First-principles data

GGA-PBEsol run on orthorhombic Cd5STe4 [Imm2, no. 44] finished: bulk modulus = 44 GPa
SCAN0 run on monoclinic Ag2ZnSiS4 [Pc, no. 7], +1.5% uniaxial strain along [010] finished: theoretical band gap = 3.87 eV; vs observed: unstrained Ag2ZnSiS4 (Pc): optical gap 3.28 eV
GGA-PBEsol run on rhombohedral Sn2Ge2Si3 [R3m, no. 160], -1.6% biaxial strain in the (0001) plane finished: volume = 24.0 Å³ per atom
PET-OMAD-S+D3(BJ) (machine-learned potential) run on tetragonal Na2HgGeS4 [I-42m, no. 121] finished: lowest optical phonon at the zone centre (negative if imaginary) = 27.02 cm⁻¹
optB88-vdW run on Ca2In [Pnma], +1% biaxial strain in the (001) plane finished: density of states within about 0.4 eV of the Fermi level = 0.821 states/eV per atom, energy relative to the unstrained cell = 1.188 meV/atom, mean in-plane stress, positive in tension = 0.567 GPa
HSE06+D3 run on triclinic CH3N3O2Se [P-1, no. 2], +0.8% biaxial strain in the (010) plane finished: longest distance from C to its first shell of neighbours = 1.089 Å
r2SCAN meta-GGA run on trigonal ScZrTaO6 [P-31c, no. 163] finished: density = 6.242 g/cm³, mean distance to the nearest neighbour = 2.025 Å, lattice constant a = 5.302 Å, lattice constant c = 9.028 Å, mean distance from the Zr site to its 6 nearest neighbours = 2.099 Å
SevenNet-l3i5 (machine-learned potential) run on hexagonal LiO [P6_3/mmc, no. 194], started as wurtzite finished: volume = 9.8 Å³ per atom
r2SCAN meta-GGA run on orthorhombic Ga2Al2AsSb3 [Fmm2, no. 42], Aem2 order finished: formation energy = -0.30 eV per atom
GGA-PBEsol run on trigonal NaCrSe2 [P-3m1, no. 164], at 3 GPa finished: volume = 19.3 Å³ per atom; vs observed: NaCrSe2 (R-3m) at ambient pressure: volume 20.50 Å³/atom (300 K, diffraction)
r2SCAN meta-GGA run on monoclinic NiPd5 [C2/m, no. 12] finished: volume = 14.4 Å³ per atom
LDA+SOC run on PtSi2 [Pnnm] finished: density of states within about 0.2 eV of the Fermi level = 0.354 states/eV per atom
r2SCAN meta-GGA run on tetragonal SnHg3Se4 [I-42m, no. 121] finished: formation energy = -0.19 eV per atom
GGA-PBEsol run on orthorhombic Ta3W2Mo [Cmmm, no. 65], +1% biaxial strain in the (100) plane finished: volume = 16.6 Å³ per atom
r2SCAN meta-GGA run on orthorhombic ZrTi2C3 [Immm, no. 71] finished: lattice constant a = 3.161 Å, lattice constant b = 4.488 Å, lattice constant c = 9.473 Å, density = 5.511 g/cm³, mean distance to the nearest neighbour = 2.197 Å, shortest distance from Ti to its first shell of neighbours = 2.175 Å
r2SCAN meta-GGA run on orthorhombic InSb [Cmcm, no. 63], -1% biaxial strain in the (010) plane finished: volume = 28.3 Å³ per atom; vs observed: unstrained InSb (F-43m): volume 34.12 Å³/atom (diffraction)
MACE-MPA-0 (machine-learned potential) run on Zr2WAg [P4/mmm] finished: lowest optical phonon at the zone centre (negative if imaginary) = 97.26 cm⁻¹
PBEsol0 run on tetragonal LiBa2CuO4 [P4/mmm, no. 123] finished: volume = 14.7 Å³ per atom
rSCAN run on Al2BN2Sb [P3m1] finished: density of states within about 0.4 eV of the Fermi level = 0.111 states/eV per atom
GLLB-SC run on zinc-blende SiSn, +1.5% biaxial strain in the (111) plane, other dimensions held finished: electron effective mass = 0.14 electron masses
OFR2 run on monoclinic Ge2SnSSe2 [C2, no. 5], C2 order with 50% unlike pairs (remark: doubtful: it includes the strain energy of another functional's geometry) finished: energy relative to the Imm2 order = -0.895 meV/atom
DFT-LDA run on Fe3GeO4 [I-42m] (remark: not the ground state) finished: density of states within about 0.2 eV of the Fermi level = 0.650 states/eV per atom, spin polarisation near the Fermi level = -99.99 %, largest spin moment on one atom = 3.689 μB
MS-PBEl run on CrRu2Rh6 [C2/m], +2.4% biaxial strain in the (001) plane, other dimensions held finished: density of states within about 0.2 eV of the Fermi level = 1.131 states/eV per atom
DFT-LDA run on Mg4Sc5Ni [P4/mmm], +2% uniaxial strain along [001], other dimensions held finished: density of states within about 0.2 eV of the Fermi level = 1.041 states/eV per atom, energy relative to the unstrained cell = 1.791 meV/atom, uniaxial stress, positive in tension = 1.357 GPa
TPSSh run on trigonal Hf4ZrS6Se4 [P3m1, no. 156] finished: theoretical smallest direct gap = 1.897 eV
PET-OMat-S (machine-learned potential) run on hexagonal Ta4SiC2P [P-6m2, no. 187] finished: lowest optical phonon at the zone centre (negative if imaginary) = 78.60 cm⁻¹
DFT-LDA run on SiH4 [I-43m], -2.4% biaxial strain in the (111) plane, other dimensions held finished: hole mass (harmonic mean over directions) = 0.847 m_e, energy relative to the unstrained cell = 1.541 meV/atom, mean in-plane stress, positive in tension = -0.723 GPa
optB88-vdW run on In7Te [Fm-3m], +1.6% uniaxial strain along [111] finished: theoretical band gap = 0.00 eV
HSE06 hybrid DFT run on monoclinic Cr2AlInSe6 [Cm, no. 8], spins alternating (001) planes finished: theoretical band gap = 1.55 eV
GGA-PBEsol run on monoclinic Cu2Ga2STe3 [Pc, no. 7], P1 order with 42% unlike pairs finished: volume = 24.5 Å³ per atom
r2SCAN meta-GGA run on tetragonal Fe3B [I-42m, no. 121] finished: density of states within about 0.4 eV of the Fermi level = 0.548 states/eV per atom, spin polarisation near the Fermi level = -28.76 %, largest spin moment on one atom = 2.428 μB
GGA-PBEsol run on hexagonal Mg4PtPdGe2 [P-6m2, no. 187] finished: volume = 17.6 Å³ per atom